{"compound": "bismuth ferrite (BiFeO₃)", "space_group": "R3c, no. 161", "method": "MACE-MPA-0 (machine-learned potential)", "remark": "not the ground state", "cell volume per atom [Å³/atom]": 13, "measured": "volume 12.47 Å³/atom (295 K, diffraction)"}
{"compound": "Co2PdPtNi4", "space_group": "P2/m", "system": "1 + 1 superlattice", "method": "EAM (force field)", "cell volume per atom [Å³/atom]": 12}
{"compound": "Fe₂Co₂PdPtNi₂", "space_group": "R3m, no. 160", "system": "SL with (m, n) = (2, 2)", "method": "PBE", "cell volume per atom [Å³/atom]": 13}
{"compound": "Ba₃SrBiSb", "space_group": "Pmmm, no. 47", "system": "SL with (m, n) = (2, 2)", "method": "PBE", "cell volume per atom [Å³/atom]": 44}
{"compound": "Ti₂CuRuNi₂Al₂", "space_group": "P4mm, no. 99", "system": "SL with (m, n) = (1, 1)", "method": "WC", "cell volume per atom [Å³/atom]": 13}
{"compound": "Sc₂TaNbRu₂Fe₂", "space_group": "Pma2, no. 28", "system": "SL with (m, n) = (2, 2)", "method": "SevenNet-l3i5 (machine-learned potential)", "cell volume per atom [Å³/atom]": 16}
{"compound": "GaAlAsP", "space_group": "P-4m2, no. 115", "system": "SL with (m, n) = (4, 4)", "method": "MACE-MPA-0+D3(BJ) (machine-learned potential)", "cell volume per atom [Å³/atom]": 21}
{"compound": "ZnFeCo₂", "space_group": "P4/mmm, no. 123", "method": "PBEsol", "cell volume per atom [Å³/atom]": 11}
{"compound": "ordered Cd₀.₅Hg₀.₅S", "space_group": "Pmn2₁, no. 31", "method": "PET-MAD-S 1.6 (machine-learned potential)", "cell volume per atom [Å³/atom]": 26}
{"compound": "Zn2TeS", "space_group": "Cm", "method": "PBEsol", "cell volume per atom [Å³/atom]": 23}
{"compound": "L12 Ni₃Pt", "method": "EAM (force field)", "cell volume per atom [Å³/atom]": 11}
{"compound": "Co₂NiPtGe₂Si₂", "space_group": "P4mm, no. 99", "system": "SL with (m, n) = (2, 2)", "method": "PET-OMat-S (machine-learned potential)", "cell volume per atom [Å³/atom]": 13}